Computed values

SrPbHf2O6 [Amm2] by r2SCAN+rVV10 -> calculated minimum direct band gap 3.992 eV
Pd3Fe [Pmmn] by PBE -> ΔH_f -0.09 eV per atom; vs observed: Pd3Fe (Pm-3m): formation enthalpy -63.99 kJ/mol (high-temperature direct synthesis calorimetry)
Cu2InGaO4 [P-3m1] by BLYP -> stiffness matrix element C33 331.4 GPa, stiffness matrix element C44 22.07 GPa, Poisson's ratio (Hill) 0.352, polycrystalline longitudinal sound velocity 5.267 km/s, speed of sound (shear waves, polycrystal) 2.519 km/s, Debye characteristic temperature from elastic data 353.9 K
Ca2TiTaO6 [P4/mmm] by SevenNet-0 (machine-learned potential) (remark: without LO-TO splitting) -> top zone-centre optical mode 633 cm⁻¹
Hg2PCl [R3m] by PET-OMat-S (machine-learned potential) (remark: without LO-TO splitting) -> top zone-centre optical mode 287 cm⁻¹
HfZr3 [Pmmm] by PBE -> volume per atom 23.1 Å^3/atom
TiCrO4 [Pmn2_1], [010], [001] shear strain component = +2.25% by PBE -> D(E) averaged from about 0.4 eV below to about 0.4 eV above E_F 0.188 states/eV per atom, spin polarization P close to the Fermi level 100 %, largest local magnetic moment (spin contribution) 2.241 Bohr magnetons
Sc2GeSiO7 [C2/m], C2/m order with 0% unlike pairs by PBEsol -> ΔE relative to the Cm configuration 1.924 meV/atom